First-principles data

| formula | symmetry | system | method | remark | volume [Å³/atom] | experiment |
|---|---|---|---|---|---|---|
| As1 Zr2 | #139 | pressurized to 16 GPa | SevenNet-l3i5 (machine-learned potential) | - | 18 | - |
| Ge1 I6 Sb1 Tl1 | #149 | - | GGA-PBEsol | - | 41 | - |
| C1 V2 | #164 | - | GGA-PBEsol | - | 11 | C1 V2 (Pbcn): volume 10.99 Å³/atom (diffraction) |
| Br1 I5 K1 Na2 Y1 | #1 | - | r²SCAN | - | 41 | - |
| indium monosulfide | #58 | -3% equibiaxial strain in (010) | GGA-PBEsol | doubtful: it relaxed to a cell whose proportions differ from the given one's by over 8% | 22 | unstrained InS (Pnnm): volume 23.29 Å³/atom (diffraction) |
| Ca3 Se4 Sn1 | #123 | - | r2SCAN+D3(BJ) | - | 26 | - |
| K1 Li2 Sb1 | #166 | - | AM05 | - | 28 | - |
| TiAgIn | P63/mmc | - | PET-OMat-S (machine-learned potential) | - | 19 | - |
| O1 S3 Sr4 | #12 | - | GGA-PBEsol | - | 24 | - |
| Fe3 Ga2 In1 Nb3 Ni3 | #44 | - | MACE-MPA-0 (machine-learned potential) | - | 14 | - |
| Ge2 Si1 | #44 | ε_[001] = -1.5%, uniaxial | Tersoff (force field) | - | 22 | - |
| Ca1 Rh1 Si1 | #129 | - | optPBE-vdW | - | 20 | - |
| Al1 As3 In3 Sb1 | #160 | - | PET-MAD-S 1.6 (machine-learned potential) | - | 29 | - |
| Bi2 La1 Pd1 | #129 | - | rev-vdW-DF2 | - | 27 | - |
| BaPdZn2Si | I4mm | - | GGA-PBEsol | - | 20 | - |
| YScO4 | Cm | -1% biaxial strain in the (010) plane | r²SCAN | - | 12 | - |